Within GW (G0W0@PBE), wurtzite aluminium nitride (uniaxially strained by +0.5% along [1-100]) is found to have a calculated minimum vertical band gap of 5.610 eV. Measurements on unstrained AlN (adamantine, P63mc) find a band gap of 6.2 eV (300 K).
HfPtS4 (P2/m) (+2% biaxial strain in the (100) plane, other dimensions held) was studied in vdW-DF-C09, where its calculated minimum vertical band gap equals 0.859 eV.
Within GGA-PBEsol, Al5PAs3Sb (Imm2) is found to have a calculated minimum vertical band gap of 1.064 eV.
GaAl2BN4 (Pm) was studied in HSE06@PBE, where its calculated minimum vertical band gap equals 4.499 eV.
Within GGA-PBE, Ga4AlP5 (Cm) is found to have a calculated minimum vertical band gap of 1.834 eV.
aluminum trifluoride (Pm-3m) was studied in HSE, where its calculated minimum vertical band gap equals 10.44 eV. Measurements on AlF3 (R-3c) find a band gap of 11.0 eV (approximate value).
Within GFN1-xTB (tight binding), boron nitride (P63/mmc) ((0001) plane strained biaxially by -1%) is found to have a calculated minimum vertical band gap of 3.440 eV. In experiments on BN (hexagonal (layered), P63/mmc), the smallest direct gap is 6.42 eV (film, 300 K, photocurrent excitation spectroscopy).
antimony(III) sulfide (R-3m) ((0001) plane strained biaxially by -1.2%) was studied in r2SCAN+D3(BJ), where its calculated minimum vertical band gap equals 0.577 eV. Experimentally, unstrained Sb2S3 (Pnma) has a smallest direct gap of 1.72 eV (single crystal, optical absorption).
SbB7N8 (Cm) (uniaxially strained by +0.75% along [010]) was studied in GFN1-xTB (tight binding), where its calculated minimum vertical band gap equals 1.672 eV.
hafnium zirconate (Pc) (uniaxially strained by +1.5% along [001]) was studied in HSE06@PBE, where its calculated minimum vertical band gap equals 5.795 eV.
ilmenite-type LiTaO3 (R-3) was studied in GGA-PBEsol, where its calculated minimum vertical band gap equals 4.378 eV. Experimentally, LiTaO3 (R3c) has a smallest direct gap of 4.9 eV (298 K).
Within HSE, a freestanding sheet of tin(IV) selenide (strained +1.5% along both in-plane axes) is found to have a calculated minimum vertical band gap of 1.885 eV.
Within SCAN, Ba2TiSnO6 (P4/mmm) is found to have a calculated minimum vertical band gap of 3.256 eV.
Within r²SCAN, rhodochrosite (MnCO3) (R-3c) (+1% biaxial strain in the (10-10) plane) is found to have a calculated minimum vertical band gap of 3.491 eV.
Within GGA-PBEsol, InGaAl2P4 (R3m) (+1.5% uniaxial strain along [0001]) is found to have a calculated minimum vertical band gap of 1.185 eV.
Mg3Zn5S7Se (P3m1) ((11-20) plane strained biaxially by -1%) was studied in HSE06@PBE, where its calculated minimum vertical band gap equals 2.848 eV.